DFT results

Ba$_2$(Se$_2$O$_5$)(SeO$_3$) (P$\bar{1}$); r2SCAN; electron effective mass along a direction 4° from [101] 1.5 m_0; electron effective mass along a direction 9° from [110] 12 m_0; electron effective mass along a direction 16° from [1$\bar{1}$$\bar{1}$] 18 m_0
BaNi$_5$P$_3$ (Cmcm); r2SCAN; volume 14.0 Å³/atom
ScCu3 (Pmmn); r2SCAN; ρλ along the worst axis 19.1 ×10⁻¹⁶ Ω m²
C$_{16}$H$_{13}$NO$_3$ (P2$_1$); r2SCAN+rVV10; volume 9.0 Å³/atom
Cr2RhB2 (Immm); r2SCAN; density of states at the Fermi energy 0.46 per eV per atom
CuAm$_2$(SO$_4$)$_2$(TeO$_3$)$_2$ (P$\bar{1}$); r2SCAN; Cu-projected spin moment magnitude from a calculation with spin-orbit coupling 0.68 Bohr magnetons; Am-projected spin moment magnitude from a calculation with spin-orbit coupling 5.30 Bohr magnetons; total spin magnetic moment with spin-orbit coupling 10.69 μB per formula unit
Ca$_2$IrZn$_3$ (R$\bar{3}$m); r2SCAN; orbital-resolved DOS at E$_F$ for Ca 3d (eV⁻¹ per Ca atom) 0.67; orbital-resolved DOS at E$_F$ for Ir 5d (eV⁻¹ per Ir atom) 0.59; orbital-resolved DOS at E$_F$ for Zn 3d (eV⁻¹ per Zn atom) 0.011
D019 Mn$_3$Sn; r2SCAN; maximum sphere-projected spin moment 3.90 Bohr magnetons; E(best non-AM order) − E(best AM order) -34 meV per magnetic atom; vs experiment: ordered moment 3 μB (hexagonal, AB-stacked breathing kagome, for Mn, neutron diffraction)
LaVSe$_3$ (Pnma); r2SCAN; shear modulus μ 44.1 GPa; Young's modulus (Y) 111 GPa; Poisson ratio (ν) 0.26; D$_{calc}$ 6.22 g/cm³; hydrostatic bulk modulus 76.0 GPa; universal anisotropy index (5G_V/G$_R$ + K$_V$/K$_R$ − 6) 0.14
Y2FeRuSi2 (P-4m2); r2SCAN; single-crystal elastic constant C11 170 GPa; single-crystal elastic constant C12 84.9 GPa; single-crystal elastic constant C13 78.6 GPa; single-crystal elastic constant C33 121 GPa; single-crystal elastic constant C44 67.5 GPa; single-crystal elastic constant C66 87.9 GPa
Ca2GaVO6 (P21/c); HSE06; calculated band gap 3.30 eV
Sc$_2$Ni$_2$Bi (P4/mbm); r2SCAN; Fermi-level DOS including spin-orbit effects 0.66 per eV per atom
TiCuGaGe (P4/nmm); r2SCAN; bulk modulus B$_0$ 123 GPa
Hf$_6$Ga$_2$Al (P$\bar{6}$2m); r2SCAN; Re ε$_r$ at 633 nm wavelength 3.2; imaginary permittivity ε″ at 633 nm 20
Tl4CeTe4 (C2/m); r2SCAN+rVV10; b-axis electron effective mass 20 m_0
MgAgZnAl2 (I4mm); r2SCAN (remark: elastically unstable); single-crystal elastic constant C11 51.6 GPa; single-crystal elastic constant C12 108 GPa; single-crystal elastic constant C13 53.7 GPa; single-crystal elastic constant C33 139 GPa; single-crystal elastic constant C44 21.7 GPa; single-crystal elastic constant C66 34.6 GPa